Q: What does DFT (r2SCAN) give for Hf6NiPt (space group Pm-3, No. 200)?
A: The average volume per atom is 19.1 Å3/atom.

Q: What does DFT (PBEsol) give for CuLuO3 (space group Pbcm, No. 57) (shear strain of +0.75% between the [010] and [001] directions)?
A: The theoretical E_gap is 0.70 eV.

Task: estimate the hybrid DFT (HSE06) result for lithium gallium nitride (space group Ia-3, No. 206) ((110) in-plane biaxial strain of -1%).
Answer: theoretical min. direct gap 3.759 eV and directionally averaged hole effective mass (harmonic mean) 0.686 m₀
Experimentally, unstrained Li3GaN2 (Li3AlN2 type, Ia-3) has an optical gap of 4.15 eV (298 K, optical absorbance and photoacoustic).

Q: What does DFT (PBEsol) give for AgHf (space group P4/nmm, No. 129) (shear strain of +1.5% between the [100] and [001] directions)?
A: The theoretical E_gap is 0.00 eV.

Q: What does AM05 give for InPd5Sc4 (space group P4/mmm, No. 123) (remark: doubtful: it includes the strain energy of another functional's geometry)?
A: The E_form is -0.82 eV atom⁻¹.

Q: What does r2SCAN+D4 give for RbMg4Sb3 (space group P4/mmm) (-1% uniaxial strain along [001])?
A: The electron effective mass is 0.37 m₀.

Task: estimate the hybrid DFT (HSE06) result for Heusler Fe2MnSi.
Answer: magnetic moment 1.89 Bohr magnetons per atom
In experiments on Fe2MnSi (Fm-3m), the saturation moment per atom is 0.55 μB (polycrystal, 3 K, vibrating sample magnetometry).

Q: What does PET-MAD-S 1.6 (machine-learned potential) give for Bi6S2Te7 (space group C2/m)?
A: The average volume per atom is 34.5 Å3/atom.

Task: estimate the DFT (PBEsol) result for AgIn3Sb3 (space group I4mm, No. 107) (P = 3 GPa).
Answer: DOS within ~0.2 eV of EF 0.486 states/eV per atom

Task: estimate the DFT (r2SCAN) result for AgIn8 (space group I4/mmm) (at 4 GPa).
Answer: DOS within ~0.2 eV of EF 0.386 states/eV per atom

Task: estimate the PET-OMat-S+D3(BJ) (machine-learned potential) result for Cd4S3Te3Zn2 (space group P3m1, No. 156).
Answer: E_form -0.52 eV atom⁻¹

Q: What does DFT (r2SCAN) give for C5Hf3In2NY (space group P1, No. 1)?
A: The average volume per atom is 13.6 Å3/atom.

Task: estimate the rev-vdW-DF2 result for S3Se3SnTi2 (space group P3m1, No. 156).
Answer: DOS within ~0.2 eV of EF 0.202 states/eV per atom

Q: What does DFT-LDA give for SbSe2 (space group R-3m) (remark: doubtful: it includes the strain energy of another functional's geometry)?
A: The E_form is -0.16 eV atom⁻¹.

Q: What does LDA (VWN) give for GeLi3 (space group Fm-3m, No. 225)?
A: The DOS within ~0.2 eV of EF is 0.327 states/eV per atom and the ⟨vF⟩ is 7.622 10⁵ m/s.

Task: estimate the DFT-LDA result for Pt3Se7TaTe (space group Pm, No. 6).
Answer: DOS within ~0.4 eV of EF 0.402 states/eV per atom

Q: What does DFT (r2SCAN) give for Pt3Sn (space group Fm-3m, No. 225)?
A: The DOS within ~0.2 eV of EF is 0.427 states/eV per atom and the ⟨vF⟩ is 8.430 10⁵ m/s.

Task: estimate the DFT (PBEsol) result for AuBGeS4 (space group I-4, No. 82).
Answer: directionally averaged hole effective mass (harmonic mean) 1.130 m₀, modulus of rigidity (Hill average) 22.64 GPa, Hill-averaged Young's modulus 60.60 GPa, stiffness matrix element C11 87.32 GPa and stiffness matrix element C12 36.42 GPa

Q: What does DFT (PBEsol) give for O9Pb3TaZr2 (space group P-3m1, No. 164) (at the lattice parameters of Pb3TaTi2O9)?
A: The DOS within ~0.4 eV of EF is 0.280 states/eV per atom.

Q: What does DFT (r2SCAN) give for GePb2Te3 (space group Immm, No. 71)?
A: The theoretical min. direct gap is 0.718 eV.

Task: estimate the DFT (r2SCAN) result for zinc oxide (space group P3m1, No. 156) (remark: doubtful: two programs disagree under PBEsol).
Answer: optical transition energy (median) 7.958 eV

Task: estimate the DFT (r2SCAN) result for Ge3Sc2 (space group Immm, No. 71).
Answer: average volume per atom 18.9 Å3/atom

Task: estimate the SevenNet-0 (machine-learned potential) result for Co3IrNi3 (space group R3m, No. 160).
Answer: modulus of rigidity (Hill average) 73.03 GPa, Hill-averaged Young's modulus 199.5 GPa, stiffness matrix element C11 410.9 GPa, stiffness matrix element C12 237.7 GPa, stiffness matrix element C13 153.7 GPa and stiffness matrix element C33 350.4 GPa

Task: estimate the SG4 result for CaSb (space group P63/mmc, No. 194) ((0001) in-plane biaxial strain of +1.5%) (remark: doubtful: the k-mesh, or the interpolation on it, may be too coarse).
Answer: E_strained − E_unstrained 3.890 meV per atom and avg. in-plane stress (+ = tension) 1.338 GPa

Q: What does DFT (r2SCAN) give for C3LuNY7 (space group R3m, No. 160) (P = 4.5 GPa)?
A: The DOS within ~0.4 eV of EF is 0.662 states/eV per atom.

Q: What does DFT (PBEsol) give for ZrPt2Ni (space group I4/mmm)?
A: The average volume per atom is 15.1 Å3/atom.

Task: estimate the GAM result for TiCoNiZn (space group F-43m).
Answer: average volume per atom 12.6 Å3/atom

Q: What does DFT (PBEsol) give for CoCrO6Y2 (space group R-3, No. 148) (at the lattice parameters of La2CoCrO6)?
A: The stiffness matrix element C44 is 61.32 GPa, the max. atomic spin moment ms is 2.232 μ_B, the Poisson's ratio (Voigt–Reuss–Hill average) is 0.254, the polycrystalline P-wave velocity is 5.901 km/s, the transverse elastic wave velocity in the polycrystal is 3.390 km/s and the Debye temperature from elastic constants is 502.9 K.

Q: What does DFT (r2SCAN) give for Fe3Pd4 (space group C2/m, No. 12)?
A: The average volume per atom is 13.9 Å3/atom.

Task: estimate the DFT (r2SCAN) result for Cs2NaNbOCl5 (space group I4mm).
Answer: E_form -2.11 eV atom⁻¹

Task: estimate the HSE12s result for ordered LaPd2As1.5Sb0.5 (space group P-4m2, No. 115).
Answer: DOS within ~0.2 eV of EF 0.352 states/eV per atom

Q: What does r2SCAN0+SOC give for ordered TlO3Br0.5Cl0.5 (space group R3m, No. 160) (remark: doubtful: it relaxed to a cell whose proportions differ from the given one's by over 8%)?
A: The theoretical min. direct gap is 6.485 eV.